Computed values

[DFT-PBEsol] Ba4IrCuZn2 [No. 187], (11-20) slab, 4.4 Å film (remark: doubtful): density of states within about 0.2 eV of the Fermi level = 0.743 states/eV per atom
[rev-vdW-DF2] ordered PtSe1.5S0.5 [No. 12]: density = 9.121 g/cm³, mean distance to the nearest neighbour = 2.478 Å, lattice constant a = 11.86 Å, lattice constant b = 3.734 Å, lattice constant c = 11.86 Å, β of the conventional cell = 114.0 °
[DFT (LDA)] KNO2 [P21/c], (001) surface, 10.1 Å film: electron affinity = 2.73 eV
[DFT (r2SCAN)] BaNiO2 [No. 63]: lattice constant a = 5.707 Å, lattice constant b = 9.254 Å, lattice constant c = 4.750 Å [expt.: a = 5.735, b = 9.19, c = 4.755 Å (diffraction, on the paper's own axes)]